- AlGa₃P₃As [Cm]: HSE12 calculated band gap 2.3 eV
- GaScO₃ [R-3]: SCAN calculated band gap 4.9 eV
- Cd₆TeS₅ [Cm]: HSE06+D3(BJ) calculated band gap 1.5 eV
- BiAgPb [P6₃mc]: HSE06 hybrid DFT calculated band gap 0.0 eV
- W₃MnB₈ [Fmmm]: HISS (remark: not the ground state) calculated band gap 0.0 eV
- CsAu3S2 [P-3m1]: WC calculated band gap 2.2 eV
- Zn₂Ba₄As₃P [Cm]: r2SCAN meta-GGA calculated band gap 0.9 eV
- GaSb₃N₃As [P3m1]: HSE06 hybrid DFT (remark: doubtful: this method may have relaxed the cell to another structure than the given one) calculated band gap 0.7 eV
- RbScC2S4O2 [P-1]: mBEEF calculated band gap 1.7 eV
- In₄Al₃P₄Bi₃ [R3m], constrained to the In₄Al₃P₄Sb₃ lattice: r2SCAN meta-GGA calculated band gap 0.0 eV
- Zr₃YN₄ [Pm-3m]: HSE06 hybrid DFT calculated band gap 0.0 eV
- Ga₂BAlN₃P [Pm]: HSE06 hybrid DFT calculated band gap 1.9 eV
- costibite cobalt antimony sulfide [Pmn2₁]: HSE06 hybrid DFT (remark: doubtful) calculated band gap 0.7 eV; vs measured: CoSbS (Pbca): band gap 0.62 eV (single crystal, 10 K, absorption edge in optical conductivity)
- Pd₂Ti [Fmmm]: HSE06 hybrid DFT calculated band gap 0.0 eV
- MgSbO₂F [P2₁/m]: BEEF-vdW calculated band gap 3.7 eV
- Pb₅S₂Se₃ [I4/mmm], +1.5% equibiaxial strain in (001): mBEEF calculated band gap 0.8 eV